First-principles data

We ran PBEsol on AuCuSn2 in Imm2 (+2% biaxial strain in the (010) plane) and found that its a is 4.311 Å, its lattice constant b is 20.84 Å, its unit-cell parameter c is 7.496 Å, its density ρ is 9.822 g/cm3, its average nearest-neighbor distance is 2.645 Å and its minimum first-shell distance around Au is 2.594 Å.

We ran PBEsol on Ca2CuO2Cl2 in I4/mmm and found that its a is 3.830 Å, its unit-cell parameter c is 14.91 Å, its density ρ is 3.745 g/cm3, its average nearest-neighbor distance is 2.307 Å, its minimum first-shell distance around O is 1.915 Å and its longest center-to-vertex distance in the O coordination polyhedron is 1.915 Å. When it is measured, a = 3.867, c = 15.041 Å (tetragonal K2NiF4-type, 300 K, diffraction).